Computed values

Formula; Symmetry; System; experimental value; Method; Remark; Result
FrRb2TaTe4 (100); I-42m; 8.7 Å thick layer; -; DFT-HSE06; -; ionization energy 5.24 eV
YVO3; Pnma; Ba dopant on an Y site, 25% Ba substitution; undoped YVO3 (orthorhombic perovskite, G-type spin and C-type orbital order, Pnma): band gap = 1.5 eV (single crystal, 10 K, reflectivity with Kramers-Kronig analysis); DFT-HSE06; doubtful; calculated largest gap near E_F 0.581 eV
PtCu6; R-3m; neutral vacant Pt site, 28-site supercell; -; r2SCAN+SOC; -; density of electronic states g(E) within roughly 0.4 eV on either side of the Fermi level 0.309 states/eV per atom
IrCoAl2 (110); P4/mmm; 4.1 Å thick layer; -; DFT-PBEsol; -; electron work function 4.89 eV
In3GaN2As2; Cmm2; neutral vacant N site, 32-site supercell; -; DFT (LDA); -; density of electronic states g(E) within roughly 0.4 eV on either side of the Fermi level 0.191 states/eV per atom
CaMg8; I4/mmm; Zn dopant on a Mg site (next to 1 Ca and 11 Mg), 1 out of 24; -; DFT-HSE06; -; density of electronic states g(E) within roughly 0.4 eV on either side of the Fermi level 0.410 states/eV per atom
Y5Ge3; P63/mcm; Sc substituting for Ge, 8.33% Sc; -; DFT-HSE06; -; density of electronic states g(E) within roughly 0.4 eV on either side of the Fermi level 0.536 states/eV per atom
CsCl-type RuAl; -; In dopant on a Ru site, 1 out of 16; -; optB88-vdW; doubtful: it includes the strain energy of another functional's geometry; ΔE_sub 1.21 eV
TaNbP2; C2; Ti dopant on a Nb site (site 1 of 2), 11.1% Ti substitution; -; DFT-r2SCAN; -; calculated gap between the highest occupied and lowest unoccupied levels 0.000 eV
BaPt4B4; I4/m; (001) surface, 7.0 Å film; -; mBEEF; doubtful: it includes the strain energy of another functional's geometry; γ_surf 1.37 J/m2
SnGe4SSe4 (11-20); R3m; 5.9 Å thick layer; -; HISS; -; calculated minimum direct band gap 1.503 eV
RbO2; C2/c; -; -; TASK; -; density of electronic states g(E) within roughly 0.2 eV on either side of the Fermi level 1.871 states/eV per atom
CsCrTe2; C2/m; -; -; DFT-r2SCAN; -; mean atomic volume 33.0 Å3/atom
BeAs2; C2/c; P substituting for As (site 2 of 5), 1 in 16; -; DFT-r2SCAN; -; "cell length a 10.66 Å; unit-cell edge length b 10.66 Å; c 8.331 Å; average distance from the dopant site to its 4 nearest neighbors 2.276 Å; per-atom volume change ΔV/V_0 -1.085 %"
Zr6RhAs2; P31m; -; -; r2SCAN+D3(BJ); -; density of electronic states g(E) within roughly 0.4 eV on either side of the Fermi level 0.758 states/eV per atom
Hf4SnSe8Te2; P3m1; Sb dopant on a Te site (site 1 of 2), 1 out of 6; -; rev-vdW-DF2; -; density of electronic states g(E) within roughly 0.4 eV on either side of the Fermi level 0.173 states/eV per atom